Computed values

According to SevenNet-0 (machine-learned potential), In3Ga2AlN6 (Cm) (-0.5% uniaxial strain along [001]) has a volume of 13.6 Å³/atom.

According to PET-OMAD-S (machine-learned potential), ordered In0.5Ga0.5S0.5Te0.5 (Pmn2_1) (uniaxial strain ∥ [100]: +3%) has a volume of 25.3 Å³/atom.

At the r²SCAN+D3(BJ) level, ordered W0.5Mo0.5S2 (Cm) (-3.6% (100) biaxial strain) shows a volume of 16.9 Å³/atom.

At the PBEsol level, Ti2MoN3 (I4/mmm) (at 16 GPa) shows a volume of 9.1 Å³/atom.

At the PET-OMAD-S+D3(BJ) (machine-learned potential) level, SnNCl (P3m1) shows a volume of 17.2 Å³/atom.

According to PET-MAD-S 1.6 (machine-learned potential), In2RhLi (Fm-3m) has a volume of 16.8 Å³/atom.

Experiment gives unstrained TaLaO4 (Cmc21) a volume of 13.61 Å³/atom (diffraction). According to PET-MAD-S 1.6 (machine-learned potential), TaLaO4 (Cmc2_1) (+1.5% (001) biaxial strain) has a volume of 13.8 Å³/atom.

At the PET-MAD-S 1.6 (machine-learned potential) level, ordered Hf0.5Zr0.5GeO4 (I-4) (uniaxial strain ∥ [110]: -1%) shows a volume of 10.3 Å³/atom.

At the LDA level, InZnScO4 (R3m) (+1% (0001) biaxial strain) shows a volume of 12.4 Å³/atom.

According to PBEsol, ordered Sn0.75Ge0.25O2 (P2) has a volume of 11.3 Å³/atom.

At the vdW-DF level, ZrHfS2Se2 (P-3m1) shows a volume of 26.4 Å³/atom.

Experiment gives Si3N4 (P63/m) a volume of 10.42 Å³/atom (diffraction). At the PET-OMat-S (machine-learned potential) level, willemite-II Si3N4 shows a volume of 9.8 Å³/atom.

According to PBEsol, Hf3ZrO8 (P-42m) (-3.6% biaxial strain in the (001) plane) has a volume of 10.3 Å³/atom.

At the MACE-MPA-0+D3(BJ) (machine-learned potential) level, LaYAl2O6 (Imm2) shows a volume of 10.6 Å³/atom.

According to PBEsol, Ir2Se3 (Pbcn) (+3% biaxial strain in the (001) plane) has a volume of 18.7 Å³/atom.

At the rVV10 level, ordered SnTe0.5Se0.5 (Pmc2_1) shows a volume of 31.7 Å³/atom.

According to PBE, ordered K0.5Na0.5ZnF3 (Fm-3m) (uniaxial strain ∥ [001]: +3%) has a volume of 13.9 Å³/atom.

At the PBE level, ordered Sr0.5Ca0.5RuO3 (I-42m) (+2.4% (001) biaxial strain) shows a volume of 12.1 Å³/atom.

According to PBE+D3(BJ), ordered Al2S1.5Se1.5 (P2/m) (uniaxial strain ∥ [100]: +1.5%) has a volume of 19.9 Å³/atom.

Experiment gives unstrained CoMnP (Pnma) a volume of 11.64 Å³/atom (diffraction). According to PET-OMat-S (machine-learned potential), CoMnP (Pnma) (-0.5% (100) biaxial strain) has a volume of 11.2 Å³/atom.

According to PBEsol, BaSrMnWO6 (F-43m) (at 4 GPa) (remark: doubtful) has a volume of 12.2 Å³/atom.

According to r²SCAN, ordered Mo0.5W0.5N (P-6m2) (P-6m2 configuration, 8% heteroatomic pairs) has a volume of 10.2 Å³/atom.

Experimentally, InAs (F-43m) has a volume of 27.79 Å³/atom (diffraction). At the revPBE level, zinc-blende InAs (F-43m) shows a volume of 30.3 Å³/atom.

According to PET-OMAD-S (machine-learned potential), ordered MgS0.25Se0.25Te0.5 (I4/mmm) has a volume of 22.4 Å³/atom.

At the PBEsol level, CuMgCaO3 (Imm2) (P = 12 GPa) shows a volume of 10.2 Å³/atom.

According to PBE, Hf3TiN4 (Pmm2) (-2.25% uniaxial strain along [001]) has a volume of 11.1 Å³/atom.

At the PBE level, ordered Ba0.5Ca0.5TiO3 (P4mm) (uniaxial strain ∥ [110]: +2%) shows a volume of 12.8 Å³/atom.

Experimentally, SrCd2Sb2 (P-3m1) has a volume of 30.04 Å³/atom (diffraction). According to PBE, SrCd2Sb2 (P-3m1) has a volume of 31.4 Å³/atom.

At the PET-OMat-S (machine-learned potential) level, NiMnFe (Fmm2) (uniaxial strain ∥ [100]: +1%) shows a volume of 11.3 Å³/atom.

According to PET-MAD-S 1.6 (machine-learned potential), ZrTiGe (Cmcm) has a volume of 18.5 Å³/atom.

According to PBE, ordered Ta1.5Nb0.5TiC3 (Pm) (+2.25% (001) biaxial strain) has a volume of 11.3 Å³/atom.

According to r²SCAN, Al4CoRh2Ru (P4mm) has a volume of 12.8 Å³/atom.